{"formula": "4H-zinc sulfide", "case": "ε_biax = -3% in the (0001) plane", "experiment": "unstrained ZnS (4-layer polytype, P63mc): volume 19.81 Å³/atom (diffraction)", "xc": "revPBE+D3(BJ)", "V/N [Å³ per atom]": 18.4}